{"compound": "CaZrO₃ (calcium zirconium trioxide)", "space_group": "#161", "method": "PBEsol", "harmonic average of the effective mass of holes over crystal directions [m0]": 2.057, "Voigt–Reuss–Hill shear modulus [GPa]": 75.43, "VRH-averaged elastic modulus E [GPa]": 194.5, "elastic tensor component C11 [GPa]": 286.5, "elastic tensor component C12 [GPa]": 127.7, "lab value": "CaZrO3 (Pnma): Young's modulus = 180 GPa (ceramic)"}
{"compound": "Ba₂MgAl₂As₄", "space_group": "#12", "method": "r2SCAN", "harmonic average of the effective mass of holes over crystal directions [m0]": 0.504}
{"compound": "Ag₂TeI₆", "space_group": "#148", "method": "TASK", "remark": "doubtful", "harmonic average of the effective mass of holes over crystal directions [m0]": 1.012}
{"compound": "BaPbCl4", "space_group": "P4/mmm", "method": "r2SCAN", "harmonic average of the effective mass of holes over crystal directions [m0]": 1.506}
{"compound": "BaSbSe₂F", "space_group": "#14", "method": "rev-vdW-DF2", "remark": "doubtful: differences from other cells or methods may come from unequal k-meshes, smearings or other settings", "harmonic average of the effective mass of holes over crystal directions [m0]": 2.653}
{"compound": "Cs₃KAu₄", "space_group": "#229", "method": "PBEsol", "remark": "doubtful: the gap is so narrow that the bands may be inverted", "harmonic average of the effective mass of holes over crystal directions [m0]": 0.176}
{"compound": "Sr₈N₄O", "space_group": "#216", "method": "r2SCAN", "harmonic average of the effective mass of holes over crystal directions [m0]": 0.716}
{"compound": "Rb2KOCl", "space_group": "Cmcm", "method": "r²SCAN+D4", "harmonic average of the effective mass of holes over crystal directions [m0]": 3.714}
{"compound": "Li4LaSb3O8", "space_group": "I4mm", "method": "r2SCAN", "harmonic average of the effective mass of holes over crystal directions [m0]": 0.383}
{"compound": "Na3GaI4", "space_group": "I4/mmm", "method": "BEEF-vdW", "harmonic average of the effective mass of holes over crystal directions [m0]": 0.390}
{"compound": "SbSeCl", "space_group": "#12", "system": "nanosheet, 1L", "method": "r²SCAN+D3(BJ)-ATM", "harmonic average of the effective mass of holes over crystal directions [m0]": 0.761}
{"compound": "Y₂Cu₂O₂SeS", "space_group": "#74", "method": "r2SCAN", "harmonic average of the effective mass of holes over crystal directions [m0]": 0.832, "mixing energy relative to YCuOSe and YCuOS in the P4/nmm structure [meV/atom]": 3.397}
{"compound": "Rb2PdSSe", "space_group": "Cmc21", "method": "r2SCAN", "remark": "doubtful", "harmonic average of the effective mass of holes over crystal directions [m0]": 1.484}
{"compound": "BaH₂TeO₂F₄", "space_group": "#31", "method": "r2SCAN", "remark": "doubtful", "harmonic average of the effective mass of holes over crystal directions [m0]": 6.988}
{"compound": "Cs₂ZnSnTe₄", "space_group": "#121", "method": "LDA", "harmonic average of the effective mass of holes over crystal directions [m0]": 0.447, "Voigt–Reuss–Hill shear modulus [GPa]": 11.13, "VRH-averaged elastic modulus E [GPa]": 28.60, "elastic tensor component C11 [GPa]": 36.19, "elastic tensor component C12 [GPa]": 14.81, "elastic tensor component C13 [GPa]": 10.63}
{"compound": "ZrPbO₄", "space_group": "#109", "method": "r²SCAN+rVV10", "harmonic average of the effective mass of holes over crystal directions [m0]": 1.835}
{"compound": "B₈C₄Se₃S", "space_group": "#5", "method": "r2SCAN", "harmonic average of the effective mass of holes over crystal directions [m0]": 0.328, "50th-percentile optical transition energy [eV]": 7.159, "mixing energy relative to B₂CS and B₂CSe in the I4̄2d structure [meV/atom]": 11.22}
{"compound": "SrLaCuTe₃", "space_group": "#11", "method": "PBEsol", "remark": "doubtful", "harmonic average of the effective mass of holes over crystal directions [m0]": 0.653}
{"compound": "CsK₃Sc₄Te₈", "space_group": "#44", "method": "r2SCAN", "harmonic average of the effective mass of holes over crystal directions [m0]": 0.365, "mixing energy relative to CsScTe₂ and KScTe₂ in the P63/mmc structure [meV/atom]": 6.214}
{"compound": "YScC₃N₆", "space_group": "#8", "method": "r2SCAN", "remark": "doubtful", "harmonic average of the effective mass of holes over crystal directions [m0]": 1.401}
{"compound": "Ga₂SeTe₂", "space_group": "#9", "method": "r2SCAN", "harmonic average of the effective mass of holes over crystal directions [m0]": 0.441}
{"compound": "ZrBrCl", "space_group": "#160", "system": "nanosheet, 2-layer-thick film", "method": "rVV10", "harmonic average of the effective mass of holes over crystal directions [m0]": 0.467}
{"compound": "CsRb₂LaF₆", "space_group": "#12", "method": "vdW-DF3-opt1", "remark": "doubtful", "harmonic average of the effective mass of holes over crystal directions [m0]": 3.466}
{"compound": "Mg₂NiBr₆", "space_group": "#12", "system": "nanosheet, 2-layer-thick film", "method": "r²SCAN+rVV10", "harmonic average of the effective mass of holes over crystal directions [m0]": 0.813, "largest on-site spin moment [μ_B]": 1.552}
{"compound": "CsKCd₂P₂", "space_group": "#164", "method": "HLE17", "harmonic average of the effective mass of holes over crystal directions [m0]": 0.164}
{"compound": "Cs₂CaCd₂S₄", "space_group": "#12", "method": "LDA", "harmonic average of the effective mass of holes over crystal directions [m0]": 0.747}
{"compound": "Al₆P₂As₃Sb", "space_group": "#25", "method": "PBEsol", "harmonic average of the effective mass of holes over crystal directions [m0]": 0.294, "Voigt–Reuss–Hill shear modulus [GPa]": 39.16, "VRH-averaged elastic modulus E [GPa]": 99.60, "Γ-point frequency of the computational cell's topmost phonon branch [cm^-1]": 427.2, "Poisson's ratio (Voigt–Reuss–Hill average)": 0.272, "empirical-model Hv [GPa]": 5.913}
{"compound": "Li2MgZrSe2S2", "space_group": "P2/m", "method": "AM05", "harmonic average of the effective mass of holes over crystal directions [m0]": 0.489}
{"compound": "Sr₂AsCl", "space_group": "#166", "method": "LDA", "harmonic average of the effective mass of holes over crystal directions [m0]": 0.516, "Voigt–Reuss–Hill shear modulus [GPa]": 22.29, "VRH-averaged elastic modulus E [GPa]": 55.65, "elastic tensor component C11 [GPa]": 73.59, "elastic tensor component C12 [GPa]": 23.03}
{"compound": "iron orthovanadate-IV", "method": "PBEsol+U", "remark": "not the ground state", "harmonic average of the effective mass of holes over crystal directions [m0]": 0.844, "largest on-site spin moment [μ_B]": 4.195, "lab value": "FeVO4 (P-1): ordered moment = 4.51 μB (for Fe, the largest of three sites, along the ellipse's major axis, at 2 K, by neutron diffraction)"}
{"compound": "MgZn₂NiO₄", "space_group": "#65", "method": "PBEsol", "harmonic average of the effective mass of holes over crystal directions [m0]": 1.888, "Voigt–Reuss–Hill shear modulus [GPa]": 84.83, "VRH-averaged elastic modulus E [GPa]": 220.9, "Γ-point frequency of the computational cell's topmost phonon branch [cm^-1]": 527.4, "largest on-site spin moment [μ_B]": 1.571, "mixing energy relative to Mg₃NiO₄ and Zn₃NiO₄ in the Cmmm structure [meV/atom]": 2.976}
{"compound": "ZrSSe", "space_group": "#31", "system": "nanosheet, 1L", "method": "rVV10", "harmonic average of the effective mass of holes over crystal directions [m0]": 0.220}